DFT results

crystal; space group; functional; atomic volume [Å^3/atom]; experiment
Mg4TeS3; Cm, no. 8; DFT-PBEsol; 24.9; -
Ni4Co8PdPt3; P3m1; EAM (force field); 12.1; -
Zr2Se3Te; Cc, no. 9; r2SCAN+D3(BJ); 27.9; -
In3Se4; C2/m, no. 12; DFT-r2SCAN; 26.4; -
ScTe2; Immm; PET-OMAD-S (machine-learned potential); 26.0; -
Zr4PtAg; P4/mmm; EAM (force field); 21.2; -
ZnP2 (zinc diphosphide); Pna2_1, no. 33; DFT-r2SCAN; 19.7; ZnP2 (P41212): volume = 19.99 Å³/atom (diffraction)
Sc2TeSe; P6_3/mmc, no. 194; PET-OMat-S (machine-learned potential); 22.8; -
ZnCdSn2Sb4; I-4; DFT (LDA); 31.6; -
CdO (cadmium(II) oxide); Pm-3n, no. 223; DFT-r2SCAN; 20.3; CdO (Fm-3m): volume = 12.94 Å³/atom (diffraction)
Au2MgGeS3Se; Cm; PET-MAD-S 1.6 (machine-learned potential); 22.7; -
Ca2YAgSe4; P2/m, no. 10; B1WC; 24.2; -